First-principles data

| compound | symmetry | case | functional | remark | mean electron mass [electron masses] | measured |
|---|---|---|---|---|---|---|
| matlockite (PbFCl) | P4/nmm | at 4 GPa | PBE | - | 0.40 | - |
| AlAs | - | uniaxially strained by +1.2% along [001] | PBE | - | 0.33 | unstrained AlAs (zincblende, F-43m): electron mass = 0.35 m_e (X minimum) |
| ordered In0.5Ga0.5S | - | two-dimensional structure, -1% in-plane biaxial strain | r2SCAN | - | 0.24 | - |
| Cd3ZnS3Se | Pm, #6 | uniaxially strained by +0.75% along [010] | PBEsol | - | 0.11 | - |
| LaYScAlO6 | R3, #146 | - | r2SCAN | doubtful | 2.07 | - |
| PbSrSn2O6 | Fm-3m | - | r2SCAN | - | 0.25 | - |
| ordered W0.5Mo0.5O2 | Cm, #8 | - | LDA | doubtful | 0.64 | - |
| K2TaSbO6 | Fm-3m, #225 | - | r2SCAN | - | 0.35 | - |
| h-BN | - | - | LDA | - | 0.49 | - |
| Ga4TeSe2S | P3m1, #156 | - | LDA | - | 0.10 | - |
| MgGeN2 | P21/c | - | PBEsol | - | 0.24 | - |
| ordered WS0.75Se1.25 | P3m1, #156 | +2% equibiaxial strain in (0001) | r2SCAN+D3(BJ) | - | 0.40 | - |
| YScAlN3 | Imm2, #44 | +3.6% equibiaxial strain in (001) | PBEsol | - | 0.31 | - |
| tetragonal SrTiO3 | I4/mcm | -3% biaxial strain in the (001) plane, other dimensions held | AM05+U | - | 0.71 | unstrained SrTiO3 (I4/mcm): electron mass = 1.5 m_e (single crystal, quantum oscillations) |
| CdRh2O4 | Fd-3m, #227 | constrained to the ZnRh2O4 lattice | PBE | - | 0.51 | - |
| ordered In0.75Ga0.25Se | P3m1, #156 | uniaxially strained by +1% along [0001] | r2SCAN+D3(BJ) | - | 0.12 | - |
| Ti2Si3C5 | R3m, #160 | - | LDA | doubtful | 0.98 | - |
| BiSbGa2Te6 | - | two-dimensional structure, +6% in-plane biaxial strain | PBE | - | 0.19 | - |
| Ba2SrTi3O9 | Cmmm, #65 | uniaxial ε_[100] = +2.4%, ε_⊥ = 0 | AM05 | - | 0.57 | - |
| PbCdS2 | P3m1, #156 | - | PW91 | - | 0.42 | - |
| Sr2HfSnO6 | Fm-3m, #225 | 2 GPa | optB88-vdW | - | 0.35 | - |
| Mg2GeSnO6 | Cc, #9 | +0.5% equibiaxial strain in (100) | PBE | - | 0.35 | - |
| K2WO4 | C2/m | +1.6% biaxial strain in the (001) plane | r2SCAN | - | 0.61 | - |
| PbBiFeTiO6 | Imm2, #44 | -0.5% equibiaxial strain in (100) | PBEsol | - | 1.46 | - |